r2SCAN predicts that ReSiN2 in R-3m has a D_calc of 9.20 g/cc, a formation energy with respect to competing phases of -2 meV per atom, a cohesive energy Ec of 6.23 eV/atom and a density of states at the Fermi level of 0.41 per eV per atom.
r2SCAN+rVV10 gives BeNaF3 in C2/c (remark: without LO-TO splitting) an ω_max(Γ) of 978 cm⁻¹.
HSE06 gives Cu3Rb3Sb2 in R-3m a calculated band-gap energy of 1.88 eV.
HSE06 predicts that cubic CoO in Fm-3m has a calculated band-gap energy of 3.52 eV.
r2SCAN+rVV10 predicts that BiSc2Sb in P4/mmm has a total magnetic moment per atom of 0.00 μB per atom.
r2SCAN predicts that DyPdSn in Pnma (remark: 4f moments left out) has a total magnetic moment per atom of 0.00 μB per atom.
r2SCAN predicts that InMgEr in P-62m (remark: 4f levels left out) has a calculated band-gap energy of 0.00 eV.
r2SCAN predicts that Li6AlSi2 in P-6m2 has an atomic volume of 14.9 Å³ per atom.
the Bethe-Salpeter equation (on r2SCAN's bands) gives AlGaCl4 in Pnma a BSE binding energy of the lowest singlet exciton of 1.117 eV, an energy of the first bright exciton relative to the lowest singlet exciton of 324 meV, an energy of the first non-dark singlet exciton relative to the lowest singlet of 324 meV, a total oscillator strength f_tot of the first bright exciton of 3.25 per nm³, a first bright exciton's oscillator strength in its most strongly absorbed polarisation of 9.7 per nm³ and an E(S1) − E(T1) of 1128.4 meV.
r2SCAN+rVV10 predicts that HgRbBr3 in Pnma has an atomic volume of 33.2 Å³ per atom.
GW (G0W0@r2SCAN) gives CdLuCI in P-3m1 (start: r²SCAN) a calculated band-gap energy of 2.13 eV.
phonons alone in r2SCAN, at 300 K predicts that SnZnMg in F-43m has a r2SCAN electron mean free path at 300 K of 17.4 nm.
r2SCAN predicts that NdVO4 in I41/amd has a shear modulus of 43 GPa and a Young modulus of 115 GPa.
r2SCAN gives β-PtO2 a dω/dP of the highest-frequency Γ-point mode of 4.54 cm⁻¹ per GPa, a Grüneisen constant of the highest-wavenumber vibration at the Brillouin zone centre of 1.49, a dω/dP of the highest Raman-active mode of 4.54 cm⁻¹ per GPa, a lowest mode Grüneisen parameter among Γ-point phonons above 50 cm⁻¹ of 1.09, a bulk modulus under hydrostatic pressure of 234 GPa and a maximum zone-center phonon frequency without the nonanalytic correction of 712 cm⁻¹. Experiment gives PtO2 (α, P-3m1) a highest zone-centre phonon of 560 cm⁻¹ (Eg, highest of Raman-active modes only, Raman scattering).
r2SCAN gives Pt2ThGe2 in P4/nmm a formation energy of -0.99 eV/atom.
r2SCAN predicts that AlGaSrO4 in P21 has a formation energy of -2.88 eV/atom.
phonons alone in r2SCAN, at 300 K predicts that SnNi2Mg in Fm-3m has a r2SCAN electron mean free path at 300 K of 12.8 nm.
r2SCAN predicts that InMg2Li2 in R-3m (wavelength: 300, thickness: 10) has a C* (CIE L*C*h) of 2, a solar absorption efficiency of a flat surface of 28 %, a light transmittance τv of a layer of thickness 10 nm under daylight illumination of 16 %, a hyperbolic bandwidth of 0.00 eV and a polarization-dependent reflectance difference (300 nm) of 1 points.
r2SCAN+rVV10 predicts that Cd2SiTe4 in I-4 has a formation energy of -0.33 eV/atom.
r2SCAN gives rock-salt CaSe a total magnetic moment per atom of 0.00 μB per atom.
r2SCAN predicts that Nb5BaO8 in P4/m has a smallest principal value of ħω_p of 2.09 eV, a solar absorption efficiency of a flat surface of 66 %, a light transmittance τv of a layer of thickness 200 nm under daylight illumination of 0.0 % and an ωp,mid/ωp,max (principal values) of 0.77.
time-dependent r2SCAN gives pyrite-type PtP2 a main EELS peak energy (TDDFT) of 22.8 eV.
r2SCAN, from the optical spectrum gives PtNaGe in Pnma an ωp,intra of 4.52 eV.
PBEsol predicts that HgMg2Ra3 in P-3m1 has an atomic volume of 40.4 Å³ per atom.
r2SCAN gives Ti2GeSi3 in C2 a bulk resistivity at room temperature of 12.4 micro-ohm cm.
r2SCAN, of the electrons alone gives SrBa2I6 in P-62m an optical anisotropy Δn of 0.045 and a refractive index of 2.051.
G0W0 with spin-orbit coupling predicts that TeSeO4 in P21 has a calculated band-gap energy of 4.23 eV.
r2SCAN gives TeI2Br in C2/m a Vzz(I) of 80.15 10²¹ V/m², a field-gradient asymmetry (Vxx − Vyy)/Vzz at the I nucleus of 0.36 and a highest ¹²⁷I nuclear quadrupole resonance (NQR) frequency of 390.6 MHz.
r2SCAN+rVV10 gives AgLiGe2Te3 in R3m an atomic volume of 25.0 Å³ per atom.
r2SCAN+rVV10 gives TaSr2KO5 in Immm a total magnetic moment per atom of 0.00 μB per atom.
r2SCAN predicts that CuAg3S2 in I41/amd has an atomic volume of 18.3 Å³ per atom. Measurements on CuAg3S2 (I41/amd) find a volume of 18.41 Å³/atom (diffraction).
r2SCAN+rVV10 predicts that Li2SiO3 in Cmc21 has a total magnetic moment per atom of 0.00 μB per atom.